Computed values

Compound; Symmetry; System; Functional; Volume [Å³/atom]; experiment
TaZrTiSe6; P3m1, No. 156; (0001) biaxial strain, ε = +0.75%; DFT-LDA; 21.3; -
YB; Cmcm, No. 63; -; DFT-LDA; 17.3; -
SrCaPdGa; Amm2; -; DFT (PBEsol); 26.7; -
Au2LaSi2; I4/mmm, No. 139; -; r2SCAN meta-GGA; 19.6; volume 19.15 Å³/atom (diffraction)
Sc3GeSe2; Immm, No. 71; -; rSCAN; 20.6; -
Zr3STe5; P3m1; -; vdW-DF; 32.9; -
CdMgRb2As2; P-4m2, No. 115; -; r2SCAN meta-GGA; 29.1; -
rock-salt lead selenide; Fm-3m, No. 225; -; HSE06 hybrid DFT; 29.4; volume 28.67 Å³/atom (298 K, diffraction)
ZnFr4As2; R-3m, No. 166; -; r2SCAN meta-GGA; 48.2; -
B2Al4N3As3; P3m1, No. 156; -; DFT (PBEsol); 13.2; -
ZnHg6S2Se5; R3m, No. 160; -; DFT (PBEsol); 26.9; -
TiZr2C; P-6m2, No. 187; -; HISS; 17.1; -